First-principles data

ordered MoS0.25Se0.25Te1.5 [P3m1], ε_biax = -0.8% in the (0001) plane by rev-vdW-DF2 -> cell volume per atom 23.3 A^3/atom
Co2Ag2Al3 [Cm], uniaxial strain ε = -2% along [001] by PBE -> cell volume per atom 14.6 A^3/atom
Sr3ZrSn2O9 [Cmmm] by rigid-ion Morse (force field) -> cell volume per atom 13.8 A^3/atom
NbTi3Si2Ge2 [Pm], ε_biax = -1.5% in the (001) plane by PET-MAD-S 1.6 (machine-learned potential) -> cell volume per atom 15.4 A^3/atom
SrZrRu6Si4 [P6/mmm] by PBEsol -> cell volume per atom 15.7 A^3/atom
ordered InTe0.5S0.5 [Ima2] by optB88-vdW -> cell volume per atom 30.3 A^3/atom
CoCu [P-3m1] by PBE -> cell volume per atom 11.4 A^3/atom
EuAl2Si2 [P-3m1] by PBEsol -> cell volume per atom 20.6 A^3/atom [experimental value: volume 21.98 Å³/atom (293 K, diffraction)]